Calculated properties

We ran MACE-MPA-0 (machine-learned potential) on Al2InGaS6 (P-6m2) and found that its modulus of rigidity (Hill average) is 18.60 GPa, its VRH Young's modulus is 51.79 GPa, its elastic tensor component C11 is 116.4 GPa, its elastic tensor component C12 is 106.9 GPa, its elastic tensor component C13 is 36.82 GPa and its elastic tensor component C33 is 134.6 GPa.

We ran PET-OMat-S (machine-learned potential) on RuCoAl2 (P4/mmm) and found that its lowest zone-center optical phonon frequency (negative if imaginary) is 174.8 1/cm.

We ran PBEsol on La2PdCuSb4 (P-4m2) (+3% biaxial strain in the (001) plane) and found that its a-axis length is 4.549 Å, its length of lattice vector c is 9.697 Å, its calculated density is 7.737 g cm⁻³, its avg. NN distance r_NN is 2.962 Å, its shortest bond length from Cu to its first coordination sphere is 2.685 Å and its d_max from Cu to its first coordination shell is 2.685 Å.

When SnMoS3Te (P3m1) is calculated with PBE+D3(BJ), the volume is 21.2 Å3/atom.

We ran LDA on RhNi2Al3 (P-3m1) and found that its volume is 12.0 Å3/atom.

We ran SevenNet-l3i5 (machine-learned potential) on W4Ag3 (Fmm2) (-3% uniaxial strain along [001]) and found that its ΔE vs. the undeformed cell is 10.27 meV atom⁻¹ and its uniaxial stress (tension positive) is -6.213 GPa.

When baddeleyite-type HfO2 (+1% uniaxial strain along [010]) is calculated with HSE06@PBE, the calculated E_g (direct) is 5.905 eV. In experiments on unstrained HfO2 (monoclinic, P21/c), the smallest direct gap is 5.61 eV (powder, 300 K, diffuse reflectance).

We ran PBE on Cs2AuAlI6 (P4/mmm) and found that its volume is 40.8 Å3/atom.

When cubic CaF2 (+2% biaxial strain in the (001) plane) is calculated with GW (G₀W₀@PBE), the calculated electronic band gap is 10.28 eV. Measurements on unstrained CaF2 (Fm-3m) find a band gap of 12.1 eV (bulk).

When CdZnSSe (Pmm2) (-0.8% uniaxial strain along [001]) is calculated with PET-MAD-S 1.6 (machine-learned potential), the lowest zone-center optical phonon frequency (negative if imaginary) is 63.23 1/cm.

When Hg4S2SeTe (P3m1) (-1% biaxial strain in the (11-20) plane) is calculated with PBE, the calculated electronic band gap is 0.00 eV.

When SiGe (R-3m) (+1.5% uniaxial strain along [0001], other dimensions held) is calculated with HSE06@PBE, the calculated electronic band gap is 0.89 eV. Measurements on Si0.5Ge0.5 (alloy, amorphous) find an optical gap of 1.45 eV (film, hydrogenated a-Si,Ge:H, about 50 at.% Ge, glow discharge, Tauc plot).

When Sc2AlN3 (P-3m1) is calculated with PBE, the direction-averaged hole mass m_h (harmonic mean) is 0.442 m_e, the modulus of rigidity (Hill average) is 144.8 GPa, the VRH Young's modulus is 353.7 GPa, the elastic tensor component C11 is 426.7 GPa and the elastic tensor component C12 is 120.1 GPa.

When W4Se5Te3 (Cm) (+1.6% biaxial strain in the (100) plane) is calculated with PET-OMAD-S+D3(BJ) (machine-learned potential), the volume is 20.9 Å3/atom.

We ran rigid-ion Morse (force field) on cubic perovskite BaTiO3 (+1.8% shear strain between [001] and [110]) and found that its ΔE vs. the undeformed cell is 1.692 meV atom⁻¹ and its shear stress σ_s is 2.349 GPa.

We ran LDA on PbSiC2 (Pmm2) (at 1.5 GPa) and found that its density of electronic states g(E) within roughly 0.2 eV on either side of the Fermi level is 0.292 states/eV per atom and its Fermi velocity averaged over the Fermi surface is 8.047 10⁵ m/s.

We ran PBEsol on ScInN2 (P4/mmm) (-3% uniaxial strain along [110], other dimensions held) (remark: without LO-TO splitting) and found that its ω_max(Γ) is 519 1/cm.

We ran PBE+U on Rb2LiNi3F12 (C2/m) and found that its a-axis length is 12.00 Å, its b is 7.229 Å, its length of lattice vector c is 7.018 Å and its interaxial angle β in the conventional cell is 122.8 °.

We ran WC on Ga2AlAsSb2 (P3m1) (+1.5% biaxial strain in the (0001) plane) and found that its calculated electronic band gap is 0.00 eV.

We ran revPBE on ZrSiC2 (P6_3mc) and found that its volume is 13.7 Å3/atom.

When TiMo2ReS8 (Imm2) (+1% uniaxial strain along [100], other dimensions held) is calculated with GFN1-xTB (tight binding) (remark: doubtful: it relaxed to a cell whose proportions differ from the given one's by over 8%), the density of electronic states g(E) within roughly 0.4 eV on either side of the Fermi level is 0.288 states/eV per atom, the ΔE vs. the undeformed cell is 0.711 meV atom⁻¹ and the uniaxial stress (tension positive) is 1.304 GPa.

We ran PBEsol on CaIn2Si2 (P4mm) (+2% biaxial strain in the (001) plane) and found that its density of electronic states g(E) within roughly 0.2 eV on either side of the Fermi level is 0.204 states/eV per atom, its ΔE vs. the undeformed cell is 5.963 meV atom⁻¹ and its mean biaxial stress (tension positive) is 1.866 GPa.

When In4PO4I (C2/m) (+3% uniaxial strain along [100]) is calculated with PBEsol, the density of electronic states g(E) within roughly 0.2 eV on either side of the Fermi level is 0.340 states/eV per atom, the ΔE vs. the undeformed cell is 3.296 meV atom⁻¹ and the uniaxial stress (tension positive) is 1.881 GPa.

When Pt2Si (I4/mmm) (at 10 GPa) is calculated with PBE, the in-plane ρλ product is 17.21 10⁻¹⁶ Ω m² and the ρλ product along [001] is 6.161 10⁻¹⁶ Ω m².